DFT results

r2SCAN run on YMn2Ge2 (I4/mmm), no spin finished: mass density = 7.09 g/cm3, E_coh = 3.83 eV atom⁻¹, DOS at EF = 1.234 per eV per atom; vs experiment: YMn2Ge2 (ThCr2Si2 type, I4/mmm): density = 6.63 g/cm³ (powder, 293 K, from lattice constants, neutron diffraction)
r²SCAN+rVV10 run on La8Ge3Te4S (#166) finished: bulk modulus B = 61 GPa
the study of adsorption in HSE06 (starting from r²SCAN's structures) run on VW intermetallic (#65), (001) facet finished: HSE06 adsorption energy of CO = -3.551 eV
r2SCAN run on LuPtGa5 intermetallic (#123) finished: mean atomic volume = 17.9 A^3/atom
r2SCAN run on Cd2Sn2SbP3 (#5) finished: mean atomic volume = 27.6 A^3/atom
HSE06 run on silver cadmium indium sulfide AgCd2InS4 (#121) finished: calculated smallest valence-to-conduction band separation at the same k-point = 1.76 eV, calculated band gap in the presence of spin-orbit coupling = 1.75 eV
r²SCAN, against HSE06's band edges run on ThTi2O6 (C2/m), F on O's site finished: donor ionisation energy (EC − ED) = 0.69 eV, trap depth of the deepest defect level, relative to the nearest band edge = 0.69 eV
r²SCAN+rVV10 run on Cu2MgSiSe4 (#31), neutral V_Se defect finished: change in total supercell magnetisation on introducing a vacancy = 0.00 Bohr magnetons
PBEsol run on yttrium magnesium germanide Y2MgGe2 (#127), (201) facet finished: specific surface energy = 1.29 J/m2
r²SCAN+rVV10 run on KScO2 (R-3m), (10-11) surface finished: specific surface energy = 1.05 J/m2
r2SCAN run on scandium aluminum nitride Sc4AlN3 (#194) finished: bulk modulus B = 147 GPa
r2SCAN run on Ba15SnO4F24 (#8), (201) facet finished: specific surface energy = 0.36 J/m2
revTPSS run on Mg5Rh2 intermetallic (#194) finished: mass density = 4.29 g/cm3, DOS at EF = 0.34 per eV per atom
r2SCAN run on Heusler Fe2VSi finished: mass density = 7.10 g/cm3, decomposition energy (negative if stable) = -20 meV per atom, E_coh = 5.03 eV atom⁻¹, DOS at EF = 0.36 per eV per atom
PBEsol run on TiPd5Si (P4/mmm) finished: ΔHf = -0.72 eV atom⁻¹
r2SCAN run on Ta2W5 (R-3m) finished: bulk modulus B = 286 GPa
r2SCAN run on Ta8W56N (I4mm), no spin finished: mass density = 18.79 g/cm3, E_coh = 7.96 eV atom⁻¹, DOS at EF = 0.355 per eV per atom
r2SCAN run on DyAsTe (#62) finished: mean atomic volume = 25.2 A^3/atom; vs experiment: volume = 24.71 Å³/atom (153 K, diffraction)
r2SCAN run on Sc4RhIn3 intermetallic (#229) finished: ΔHf = -0.59 eV atom⁻¹
HSE06 run on Zr3Pt3Sb4 (I-43d) finished: calculated smallest valence-to-conduction band separation at the same k-point = 1.39 eV, calculated band gap in the presence of spin-orbit coupling = 1.03 eV
r2SCAN run on Ni3PtGe4 (P21/m), (001) surface, no spin finished: specific surface energy = 1.39 J/m2
r²SCAN+rVV10 run on rubidium manganese hydride Rb2MnH6 (#225) finished: highest magnetic moment on any atom = 2.39 Bohr magnetons, spontaneous magnetization = 0.00 T, E(lowest non-FM order) − E(FM) = -1 meV per magnetic atom
HSE06+D3 run on Hg3CdTe4 (P-43m) finished: calculated electronic band gap = 0.44 eV
r2SCAN run on Hf5NiSn3 intermetallic (#193) finished: mass density = 11.93 g/cm3, decomposition energy (negative if stable) = 40 meV per atom, E_coh = 5.62 eV atom⁻¹, DOS at EF = 0.79 per eV per atom